Calculated properties

When SnCa4LiGe2 [I4/mcm, tetragonal] is calculated with r²SCAN, the volume is 27.7 Å³/atom.
We ran PBE on ScCeSbH [I4/mmm, tetragonal] and found that its density is 6.12 g/cm³, its energy above competing phases is 48 meV/atom, its cohesive energy is 4.12 eV/atom and its states at Fermi level is 1.91 per eV per atom.
When Ti6UP [Pm-3, cubic] is calculated with r²SCAN, the density is 7.18 g/cm³, the energy above competing phases is 240 meV/atom, the cohesive energy is 4.86 eV/atom and the states at Fermi level is 1.00 per eV per atom.
When Ag2LaBS4 [I-42m, tetragonal] is calculated with r²SCAN, the magnetic moment is 0.00 μB/atom.
We ran r²SCAN on PbSiF6 [R-3] and found that its formation energy is -3.15 eV/atom.
When PbF2 [P63/mmc, hexagonal] is calculated with G0W0@r2SCAN (with r2SCAN's spin-orbit coupling added), the calculated least direct gap by G0W0 with spin-orbit coupling is 6.21 eV and the calculated excess of the least direct gap over the band gap by G0W0 with spin-orbit coupling is 0.25 eV.
When In8IrGd2 [P4/mmm, tetragonal] is calculated with r²SCAN, the formation energy is -0.50 eV/atom.
When B2CN [P-4m2, tetragonal] is calculated with r²SCAN, the volume is 6.3 Å³/atom.
When ThPbRbF7 [P21/m, monoclinic] is calculated with r²SCAN, the volume is 17.5 Å³/atom.
We ran r²SCAN on Pt3CdO6 [Cmmm, orthorhombic] and found that its volume is 11.7 Å³/atom.
When Sb2O3 [P21/c, monoclinic] is calculated with HSE06, the calculated least direct gap is 4.11 eV and the calculated band gap with spin-orbit coupling is 4.01 eV. As measured, Sb2O3 (orthorhombic, Pccn) has an optical gap of 3.3 eV. As measured, Sb2O3 (senarmontite, Fd-3m) has a band gap of 4.2 eV.
We ran r²SCAN on ScSr2SbO6 [P21/c, monoclinic] and found that its density is 5.58 g/cm³, its energy above competing phases is -106 meV/atom and its cohesive energy is 5.69 eV/atom. As measured, ScSr2SbO6 (tetragonal) has a density of 5.49 g/cm³.
We ran r²SCAN on Ti3Mo [Fm-3m] and found that its formation energy is -0.01 eV/atom.
We ran r²SCAN on Ni2Si [P-62m, hexagonal] (NSP calculation) and found that its formation energy is -0.53 eV/atom. In experiments on Ni2Si (anti-PbCl2 type, low-temperature form, Pnma), the formation enthalpy is -132 kJ/mol, or -0.455 eV/atom (298 K).
When Co2NiO3 [P-3m1, trigonal] is calculated with r2SCAN+rVV10, the calculated band gap is 0.87 eV.
When ScTl5O4 [C2/c, monoclinic] is calculated with r2SCAN+rVV10, the energy above competing phases is 58 meV/atom.
We ran r²SCAN on CuCo4Zr [F-43m, cubic] and found that its largest atomic moment is 1.72 μB, its magnetisation is 0.86 T, its size of the spin polarisation at Fermi level is 58 % and its lead of parallel spins over the best other order is 71 meV per magnetic atom.
When Zr3YTlS8 [R-3m, rhombohedral] is calculated with r2SCAN+rVV10, the density is 3.70 g/cm³, the energy above competing phases is 33 meV/atom and the cohesive energy is 5.54 eV/atom.
When HfAlLi3O5 [Cm, monoclinic] is calculated with r²SCAN, the volume is 9.1 Å³/atom.
When SnNiF6 [R-3, rhombohedral] is calculated with r2SCAN+U, the volume is 12.9 Å³/atom. In experiments on it, the volume is 13.18 Å³/atom (diffraction).
We ran PBEsol on monoclinic Nd2O3 and found that its volume is 15.4 Å³/atom. Measurements on Nd2O3 (P321) find a volume of 15.35 Å³/atom (diffraction).
We ran r2SCAN+rVV10 on K2AgZnF6 [I4/m] and found that its formation energy is -2.45 eV/atom.
When AuLa2I2 [R-3m, rhombohedral] is calculated with r2SCAN+rVV10, the magnetic moment is 0.15 μB/atom.
When Mo2V4O13 [C2/m, monoclinic] is calculated with r²SCAN, the formation energy is -2.40 eV/atom.
When Ti2Al2O7 [Cm, monoclinic] is calculated with r²SCAN, the magnetic moment is 0.00 μB/atom.
When RuLu2Te2 [I-42d, tetragonal] is calculated with r²SCAN, the density is 9.40 g/cm³, the energy above competing phases is 197 meV/atom, the cohesive energy is 4.88 eV/atom and the states at Fermi level is 0.07 per eV per atom.
We ran r²SCAN on LiGdScAl [F-43m] and found that its bulk modulus is 54 GPa.
When Fe2Sr3O5 [Immm, orthorhombic] is calculated with r2SCAN+rVV10, the volume is 14.3 Å³/atom.
We ran r2SCAN+U+rVV10 on CaMnInO4 [C2] and found that its magnetic moment is 0.00 μB/atom.
We ran PBE on ZrV2 [P63/mmc] and found that its magnetic moment is 0.00 μB/atom.
We ran r²SCAN on Ga4CoTh [Cmcm, orthorhombic] and found that its magnetic moment is 0.00 μB/atom.
We ran r2SCAN+U on FeLiNaO3 [Fdd2, orthorhombic] and found that its magnetic moment is 0.00 μB/atom.